DFT results

TiWCoCu (space group Pm) / r2SCAN+rVV10 (remark: doubtful: it includes the strain energy of another functional's geometry) / formation energy: 0.0 eV per atom
HgTi (space group P4/nmm, #129) / MS2 / density of states within about 0.2 eV of the Fermi level: 0.749 states/eV per atom / mean Fermi velocity: 3.676 10⁵ m/s / spin polarisation near the Fermi level: 52.77 % / largest spin moment on one atom: 0.428 μB
AuRh8 (space group I4/mmm, #139), on the lattice of Rh8Ni / WC / density of states within about 0.2 eV of the Fermi level: 1.438 states/eV per atom
Al2TiLa3O9 (space group P-3m1, #164), -1.5% biaxial strain in the (11-20) plane / DFT-PBEsol / net magnetic moment: 0.1 μB per atom
SnIn2GeTe4 (space group P2/m, #10) / PET-OMat-S (machine-learned potential) / lowest optical phonon at the zone centre (negative if imaginary): 37.67 cm⁻¹
CuFeBr2I2 (space group P1) / hybrid DFT (HSE06) / longest distance from Cu to its first shell of neighbours: 2.609 Å
BaMg2Cd3 (space group P4/mmm), on the lattice of BaMg2Au3 / hybrid DFT (HSE06) / density of states within about 0.2 eV of the Fermi level: 0.446 states/eV per atom
Sn2MgAs2 (space group R-3m, #166) / hybrid DFT (HSE06) / volume: 24 Å³ per atom
CdHf3C2 (space group P63/mmc, #194), +2.4% biaxial strain in the (11-20) plane / DFT (r2SCAN) / lattice constant a: 3.340 Å / lattice constant c: 20.75 Å / density: 11.32 g/cm³ / mean distance to the nearest neighbour: 2.418 Å / shortest distance from Hf to its first shell of neighbours: 2.226 Å / longest distance from Hf to its first shell of neighbours: 2.400 Å
AuPd (space group R-3m, #166), -1.5% biaxial strain in the (11-20) plane / EAM (force field) / energy relative to the unstrained cell: 4.521 meV/atom / mean in-plane stress, positive in tension: -3.000 GPa
HgFe5 (space group Cmmm, #65) / hybrid DFT (HSE06) / net magnetic moment: 2.5 μB per atom
Te2Se (space group R3m, #160), at 1.5 GPa / rev-vdW-DF2 / volume: 29 Å³ per atom
N-Nb2O5 (space group C2/m), +2% biaxial strain in the (001) plane / CHGNet 0.3.0 (machine-learned potential) / volume: 15 Å³ per atom [lab value: unstrained Nb2O5 (C2/c): volume 11.91 Å³/atom (diffraction)]
PbAg4 (space group R-3m, #166) / hybrid DFT (HSE06) / computed band gap: 0.0 eV
MoCrV2 (space group P4/mmm, #123), on the lattice of V2CrMn / DFT-PBEsol / transverse speed of sound in a polycrystal: 3.538 km/s / elastic Debye temperature: 523.0 K
In2Ag2Y (space group I4/mmm, #139) / hybrid DFT (HSE06) / volume: 23 Å³ per atom
Al4CuCo5 (space group P4/mmm, #123), at 2.5 GPa / r2SCAN+rVV10 / volume: 11 Å³ per atom
Bi2Ca2RbCs (space group P4mm, #99) / PET-MAD-S 1.6 (machine-learned potential) / volume: 44 Å³ per atom
GeH4 (space group Cmcm) / MVS / density of states within about 0.2 eV of the Fermi level: 0.116 states/eV per atom
carbon diselenide (CSe2) (space group P-3m1, #164) / rVV10 / density of states within about 0.2 eV of the Fermi level: 0.686 states/eV per atom / mean Fermi velocity: 5.271 10⁵ m/s / energy relative to the Pbcn structure: 724.1 meV/atom
InSbS3 (space group P3m1, #156), on the lattice of InSbSe3 / N12-SX / computed smallest direct gap: 1.714 eV
Zn4PbSe5 (space group I4/mmm, #139) / DFT-PBEsol / reflectance at 589 nm: 41.29 % / refractive index at 589 nm: 4.056 / extinction coefficient at 589 nm: 1.439 / refractive index at 193 nm: 1.177 / extinction coefficient at 193 nm: 1.906
Co2Y2LaB2O3 (space group I4/mmm, #139), +1% biaxial strain in the (001) plane / r2SCAN+rVV10 / density of states within about 0.2 eV of the Fermi level: 0.291 states/eV per atom
americium oxychloride (AmOCl), freestanding sheet / hybrid DFT (HSE06) / largest spin moment on one atom: 5.397 μB